crystal, symmetry, system, functional, result, measured
AsGe₃₁MoSe₂₄Te₇, Cm, (001) face, r2SCAN+rVV10, surface formation energy 0.35 J/m², -
InN₄SbZn₂, Pmn2₁, -, HSE06, theoretical minimum direct band gap 1.38 eV; theoretical band gap in the presence of spin-orbit coupling 1.38 eV, -
FER-type zeolite O₂Si, Immm, -, r2SCAN+rVV10, V/N 18.7 Å3/atom, O2Si (P3221): volume 12.57 Å³/atom (diffraction)
Tb2GaAlO6, P21/c, -, HSE06, low-frequency dielectric constant 17.4, -
OsSc₂, Pnma, (102) face, r2SCAN, work function Φ 3.19 eV, -
B₂Mo₂Ti, P4/mbm, -, r2SCAN, net spin moment 0.00 μB/atom, -
B₂BaO₆Si, R3̄c, -, HSE06, theoretical minimum direct band gap 6.78 eV, -
O₉Si₄Tl₂, P6₃/m, -, r2SCAN+rVV10, bulk modulus K 110 GPa, -
wulfenite (MoO₄Pb), I4₁/a, -, r2SCAN+U, elastic shear modulus 26 GPa; Young's modulus 70 GPa, "shear modulus 25 GPa (wulfenite, single crystal, 298 K, isotropic average), Young's modulus 66 GPa"
CuGeO₃, P2₁/c, (102̄) face, r2SCAN+U, surface formation energy 0.68 J/m², -
Pd4HgZn2Bi, I4/mmm, -, r2SCAN, elastic shear modulus 18 GPa; Young's modulus 51 GPa, -
Al₃Mo₆N₁₂Ti, P312, -, r2SCAN, elastic shear modulus 192 GPa; Young's modulus 470 GPa, -